Calculated properties

Formula	Symmetry	System	Theory	Remark	Computed band gap Eg [eV]	expt.
ordered MgSn0.5Si0.5O3	#146	-	PBEsol	-	3.21	-
cristobalite-type BPO4	I-4	-	GW (G0W0 from PBEsol)	-	10.45	-
MgI2 (magnesium iodide)	-	ultrathin sheet	HSE06	-	4.60	-
ordered In0.5Al0.5Sb0.5As0.5	#156	1/1 SL	PBEsol0	doubtful: the run may have ended in a false, metastable or unconverged electronic or spin state	0.36	-
Sc2In2AlGaN6	#25	2/2 SL	LDA	-	1.43	-
BiRuO3 (bismuth ruthenium oxide)	#161	-	HSE06	-	0.00	-
ScSbSe2Te	-	sheet	HSE03	-	0.89	-
TlGaSeTe	#160	-	TPSS	-	0.00	-
ordered Sn0.5Si0.5O2	#113	-	BLYP+D3(BJ)	-	2.00	-
ZrSnS3Te	#4	4/4 SL	r2SCAN	-	1.61	-
WSSe	-	ultrathin sheet, double layer, interlayer rotation 180°, S at the W top site	LDA	-	1.04	-
ordered Si0.5Sn0.5	#187	-	HSE06	-	0.69	-
rock-salt MgS	-	-	PBE	-	2.68	-
ZrS2 (zirconium sulfide)	-	ultrathin sheet, double layer, interlayer rotation 180°, S–S eclipsed across the interface	PBE+D3(BJ)	-	0.94	-
PtSSe	-	ultrathin sheet, parallel-stacked bilayer, Se on top of Se	PBE+D3(BJ)	-	0.37	-
TaWMo2As2P2	Pmm2	2 + 2 superlattice	r2SCAN	-	0.00	-
PtSe2 (platinum selenide)	-	ultrathin sheet	SCAN	-	1.61	-
ordered HfGe0.5Si0.5O4	#82	-	HSE06@PBE	-	6.59	-
ordered Al0.5Ga0.5P0.5As0.5	#25	1/1 SL	GW (G0W0 from PBE)	-	1.82	-
InTe (indium telluride)	-	ultrathin sheet	r2SCAN	-	1.99	-
Bi2Te2Se	-	sheet, two layers, parallel, Te over Bi	rSCAN	-	0.85	-
ordered W0.5Mo0.5SeS	#187	2/2 SL	WC	-	0.61	W0.5Mo0.5SeS (alloy, P63/mmc): optical gap 1.74 eV (nanostructure, UV-Vis absorbance)
PdCuInBi intermetallic	#156	-	PBEsol	-	0.00	-
FePdNiPt intermetallic	#123	2/2 SL	WC	-	0.00	-